First-principles data

## tetragonal O2Zr, -2% uniaxial strain along [001]
PET-MAD-S 1.6+D3(BJ) (machine-learned potential) results
mean atomic volume: 11.0 Å³/atom
experiment: unstrained O2Zr (P42/nmc): volume = 11.13 Å³/atom (diffraction)

## As4Ba3Mg2Sr [Cm]
r2SCAN meta-GGA results
mean atomic volume: 31.7 Å³/atom

## Cd3MgSeTe3 [P3m1], +1.5% uniaxial strain along [11-20]
HSE06 hybrid DFT results
mean atomic volume: 33.5 Å³/atom

## N4Ti3W [P3m1]
DFT (PBEsol) results
mean atomic volume: 11.8 Å³/atom

## Al8CaCdO14 [C2], +1.5% uniaxial strain along [010]
vdW-DF3-opt2 results
mean atomic volume: 12.6 Å³/atom

## NiRh4 [I4/m], at 10 GPa
DFT (PBEsol) results
mean atomic volume: 12.5 Å³/atom

## Cu3AsS4 [P-43m], -2% uniaxial strain along [110]
r2SCAN meta-GGA results
mean atomic volume: 18.0 Å³/atom
experiment: unstrained Cu3AsS4 (Pmn21): volume = 18.46 Å³/atom (diffraction)

## AlPd2Y [P6_3/mmc], at 3 GPa
DFT (PBEsol) results
mean atomic volume: 17.8 Å³/atom

## Ca3La4Mg3 [P2/m]
PET-MAD-S 1.6 (machine-learned potential) results
remark: doubtful: the cells may differ in a second way, such as a distortion that only some of them made, so their differences needn't come from the stated change
mean atomic volume: 33.8 Å³/atom

## C5MoSi3Ti [P3m1]
DFT (PBEsol) results
mean atomic volume: 11.3 Å³/atom

## 3R-S2W [R3m]
r²SCAN+D3(BJ) results
mean atomic volume: 18.0 Å³/atom
experiment: volume = 17.74 Å³/atom (diffraction)

## NiRh2 [Immm]
DFT (PBEsol) results
mean atomic volume: 12.5 Å³/atom

## AgCuTlInTe4 [I-4]
DFT (PBEsol) results
mean atomic volume: 31.8 Å³/atom

## FeMnO3 [R-3]
optPBE-vdW results
mean atomic volume: 9.9 Å³/atom

## IrAlS [Pmn21]
r2SCAN meta-GGA results
mean atomic volume: 16.3 Å³/atom

## Y3ScC2Se2 [P3m1]
DFT (PBEsol) results
mean atomic volume: 18.7 Å³/atom